First-principles data

| Formula | Symmetry | System | Theory | Remark | Result | measured |
|---|---|---|---|---|---|---|
| tetragonal intermetallic HfNbPd | P4/nmm | - | SCAN | - | E_f -0.5 eV/atom | - |
| orthorhombic zirconium nickel silicide (ZrNiSi) | Pnma | - | GGA-PBEsol | - | Debye temperature derived from elastic moduli 536.3 K | - |
| trigonal AlBNP | P3m1 | uniaxial [1-100] strain of -2% | r²SCAN | - | unit-cell edge length a 3.114 angstrom; lattice constant c 5.316 angstrom; theoretical density 3.042 g/cm3; mean distance to the closest neighbouring atom 1.762 angstrom; shortest N–X distance (X in the first shell) 1.607 angstrom; longest N–X distance (X = first-shell neighbor) 1.607 angstrom | - |
| Sr2Al2O5 | C2/m | - | HSE06+BSE | - | refractive index at λ = 589 nm from the Bethe–Salpeter equation 1.921 | - |
| tetragonal lanthanum niobium oxide (LaNbO4) | I41/a | uniaxial [001] strain of +1.5% | SOGGA | - | strain energy 1.054 meV per atom; σ_uniaxial (tensile > 0) 1.893 GPa | - |
| Na2SnGeTe4 | Fmm2 | - | GGA-PBEsol | - | volume 36 Å³/atom | - |
| trigonal Ta2VSiC4 | P3m1 | in the Ta2NbSiC4 lattice | MACE-MPA-0 (machine-learned potential) | without LO-TO splitting | highest phonon wavenumber at q = 0 (without LO–TO splitting) 582 cm^-1 | - |
| tetragonal LaRu2GeSi | I4mm | - | r²SCAN+rVV10 | - | E_f -0.9 eV/atom | - |
| Sc2HfS4 | Cmmm | - | LDA | - | average DOS within approximately ±0.2 eV of the Fermi level 0.434 states/eV per atom | - |
| tetragonal intermetallic Fe3Ni2 | I4/mmm | - | HSE | - | magnetic moment 2.1 μ_B/atom | Fe0.6Ni0.4 (alloy, Fm-3m): saturation moment per atom 1.8 μB (experimental value quoted from Swartzendruber et al.) |
| rhombohedral ordered Ge1.5Sn1.5C | R3m | - | LDA | - | E_f 0.5 eV/atom | - |
| monoclinic intermetallic TaPt5 | C2/m | +1.5% (001) biaxial strain | MACE-MPA-0 (machine-learned potential) | - | wavenumber of the lowest-lying optical phonon at the Brillouin zone centre (negative if imaginary) 80.82 cm^-1 | - |
| trigonal Sn2Sb2STe4 | P-3m1 | - | HSE | - | electron band mass 0.12 mₑ | - |
| trigonal Sc3Sb2Se | P-3m1 | - | r²SCAN | - | volume 24 Å³/atom | - |
| rhombohedral scandium zirconium phosphide (ScZrP2) | R-3m | - | optB88-vdW | without LO-TO splitting | highest phonon wavenumber at q = 0 (without LO–TO splitting) 350 cm^-1 | - |
| tetragonal intermetallic VMo | P4/nmm | - | r²SCAN | - | electrical resistivity at 300 K 7 μΩ·cm | - |
| orthorhombic molybdenum phosphide (MoP) | Cmcm | - | AM05 | - | calculated E_g 0.0 eV | MoP (P-6m2): band gap 0 eV (a metal, no gap) |
| tetragonal intermetallic Mn2FeAl3 | P4/mmm | - | r²SCAN | doubtful: it relaxed to a cell whose proportions differ from the given one's by over 8% | magnetic moment 1.1 μ_B/atom | - |
| NiAu2CuSn2 | Immm | +1.5% uniaxial strain along [001] | r²SCAN | - | volume 18 Å³/atom | - |
| Fe3PtPd2 | Cmmm | - | HSE | doubtful: it relaxed to a cell whose proportions differ from the given one's by over 8% | volume 14 Å³/atom | - |
| Pb2CdI6 | P-31m | - | PET-OMAD-S+D3(BJ) (machine-learned potential) | - | Voigt–Reuss–Hill shear modulus 7.68 GPa; aggregate Young's modulus Y (VRH) 20.29 GPa; elastic stiffness constant C11 30.99 GPa; elastic stiffness constant C12 11.84 GPa; elastic stiffness constant C13 13.87 GPa; elastic stiffness constant C33 28.35 GPa | - |
| monoclinic barium tungsten selenide (BaW2Se6) | C2/m | - | r²SCAN | - | electron band mass 0.48 mₑ | - |
| monoclinic intermetallic Ba2AuIn3 | Cm | +1.5% (001) biaxial strain | CHGNet 0.3.0 (machine-learned potential) | without LO-TO splitting | highest phonon wavenumber at q = 0 (without LO–TO splitting) 74 cm^-1 | - |
| ScIrGa2 | Cmcm | at 3 GPa | GGA-PBEsol | without LO-TO splitting | highest phonon wavenumber at q = 0 (without LO–TO splitting) 245 cm^-1 | - |
| hexagonal niobium nickel silicide (NbNi6Si) | P-6m2 | - | GGA-PBEsol | - | volume 11 Å³/atom | - |
| trigonal Lu2O2S | P-3m1 | - | GGA-PBEsol | - | calculated E_g 2.9 eV | optical gap 4.48 eV (at an unstated temperature, by diffuse reflectance, on a powder) |
| tetragonal LiAl3As2Se2 | P-4m2 | - | v2-sregTM | - | calculated E_g (direct) 2.035 eV | - |
| wurtzite BP | - | uniaxial [11-20] strain of +2% | r²SCANh | - | calculated E_g 1.5 eV | unstrained BP (F-43m): band gap 2.0 eV (300 K) |
| SiO2 | Ibam | - | vdW-DF-cx | - | calculated E_g (direct) 6.072 eV | SiO2 (P42/mnm): optical gap 8.75 eV (single crystal, 290 K, optical absorption threshold) |
| ilmenite-type NaNbO3 | - | -2% (0001) biaxial strain | GGA-PBEsol | - | volume 12 Å³/atom | unstrained NaNbO3 (R-3): volume 12.83 Å³/atom (diffraction) |
| cubic potassium silver hafnium selenide (KAg3HfSe4) | P-43m | - | r²SCAN | - | E_f -0.8 eV/atom | - |
| O1-NiO2 | - | uniaxial [1-100] strain of +1.5% | PBEsol+DMFT | - | maximum dynamically screened moment of a d shell in the paramagnetic state 0.053 Bohr magnetons; maximum equal-time d-shell moment 1.200 Bohr magnetons | - |